At the SevenNet-l3i5 (machine-learned potential) level, trigonal HgNiAsBr [P3m1] (remark: doubtful: it relaxed to a cell whose proportions differ from the given one's by over 8%; without LO-TO splitting) shows a top optical phonon of 275 cm⁻¹.
At the r2SCAN meta-GGA level, δ-CuTi (remark: without LO-TO splitting) shows a top optical phonon of 240 cm⁻¹.
According to MACE-MPA-0 (machine-learned potential), cubic diamond (C) (remark: without LO-TO splitting) has a top optical phonon of 1161 cm⁻¹. In experiments on it, the highest zone-centre phonon is 1332 cm⁻¹ (diamond, single crystal, T2g, Raman).
At the DFT (PBEsol) level, CuPTe2 [R-3m] (remark: without LO-TO splitting) shows a top optical phonon of 272 cm⁻¹.
According to r2SCAN+D4, AlN (under 9 GPa) (remark: without LO-TO splitting) has a top optical phonon of 778 cm⁻¹. In experiments on AlN (F-43m), the highest zone-centre phonon is 646 cm⁻¹ (film, infrared spectroscopic ellipsometry).
At the SevenNet-0 (machine-learned potential) level, monoclinic Zn$_5$Mg$_2$O$_7$ [Cm] (remark: without LO-TO splitting) shows a top optical phonon of 550 cm⁻¹.
According to PET-OMat-S (machine-learned potential), rhombohedral NiCrTe$_2$ [R3m] (remark: without LO-TO splitting) has a top optical phonon of 231 cm⁻¹.
According to MACE-MPA-0 (machine-learned potential), orthorhombic Al$_8$Co$_2$InCa [Cmmm] (remark: without LO-TO splitting) has a top optical phonon of 445 cm⁻¹.